Formula & Space group & Case & measured & Functional & Remark & V/N [Å³ per atom] \\
\hline
Zr$_{4}$Ta$_{4}$Ag$_{3}$Au & I4mm, tetragonal & - & - & PBEsol & - & 18.6 \\
PbSe$_{2}$ & Pa-3, cubic & - & - & GFN1-xTB (tight binding) & - & 27.4 \\
InHgBi2P2 & Pm & - & - & HSE06 & - & 25.7 \\
rock-salt AlN & - & - & AlN (P63mc): volume 10.43 Å³/atom (diffraction) & WC & - & 8.3 \\
Fr$_{2}$MoCuI$_{6}$ & Fm-3m, cubic & - & - & r2SCAN+rVV10 & not the ground state & 37.2 \\
Nb3W2Mo & P2/m & - & - & N12 & - & 16.5 \\
Al$_{4}$N$_{3}$P & P3m1, trigonal & at 9 GPa & - & HSE06 & - & 11.8 \\
Zn$_{3}$V$_{2}$O$_{8}$ & P-1, triclinic & - & - & MACE-MPA-0 (machine-learned potential) & - & 13.3 \\
Na2MgGeSe4 & I-4 & at 1 GPa & - & optB86b-vdW & doubtful: it relaxed to a cell whose proportions differ from the given one's by over 8% & 25.7 \\
Ca2Sn3PbTe6 & C2 & - & - & HSE06 & - & 32.9 \\
MoH & P6$_{3}$/mmc, hexagonal & - & - & r2SCAN & - & 8.7 \\
NiCuTe & F-43m, cubic & - & - & r2SCAN+rVV10 & - & 16.3 \\
LiLa$_{2}$AuO$_{2}$Se$_{2}$ & P-4m2, tetragonal & - & - & MACE-MPA-0 (machine-learned potential) & - & 19.4 \\
ordered K$_{1.5}$Rb$_{0.5}$S & P-4m2, tetragonal & at 0.5 GPa & - & r2SCAN & - & 34.4 \\
MgY$_{2}$SnN$_{4}$ & I-42m, tetragonal & - & - & PET-OMat-S (machine-learned potential) & - & 16.5 \\
Al$_{2}$RuPd & Fm-3m, cubic & - & - & HSE06 & - & 13.4 \\
Au3AsSe4 & I-42m & - & - & HSE06 & - & 25.5 \\
SrMgZn$_{2}$ & R-3m, rhombohedral & - & - & HISS & - & 26.2 \\
TiSnTe$_{4}$ & P3m1, trigonal & +1.5% (0001) biaxial strain & - & rVV10 & - & 31.5 \\
RhAu$_{2}$Zn$_{3}$ & P4/mmm, tetragonal & - & - & MACE-MPA-0 (machine-learned potential) & - & 15.4 \\
LuSc$_{5}$N$_{6}$ & P-3m1, trigonal & - & - & r2SCAN+SOC & - & 11.7 \\
TaCu$_{2}$Al & P4/mmm, tetragonal & - & - & PBEsol & - & 13.6 \\
Ag2SiSe3 & P21/c & - & - & PBEsol & - & 23.2 \\
rhombohedral BiFeO3 & R3c & -2% biaxial strain in the (0001) plane & unstrained BiFeO3 (R3c): volume 12.46 Å³/atom (298 K, diffraction) & r2SCAN & - & 12.1 \\
Ag$_{2}$InAlO$_{4}$ & P-3m1, trigonal & - & - & r2SCAN & - & 12.8 \\
ordered Ta$_{2}$Mo$_{0.5}$W$_{2.5}$ & P4/mmm, tetragonal & - & - & PET-OMAD-S (machine-learned potential) & - & 16.3 \\
PbO$_{2}$ & Pnma, orthorhombic & - & PbO2 (P42/mnm): volume 13.88 Å³/atom (diffraction) & r2SCAN & - & 13.3 \\
VAl & Cmmm, orthorhombic & - & - & vdW-DF-cx & - & 14.1 \\
CrMnAl & I4mm, tetragonal & - & - & r2SCAN & - & 11.8 \\
AuIn$_{2}$Ag$_{2}$Sb & R-3m, rhombohedral & - & - & r2SCAN & - & 23.7 \\
sodalite-type ZnO & - & - & ZnO (P63mc): volume 11.90 Å³/atom (293 K, diffraction) & PBEsol & - & 14.5 \\
MnSi$_{2}$ & P6$_{4}$22, hexagonal & - & - & optPBE-vdW & - & 12.0 \\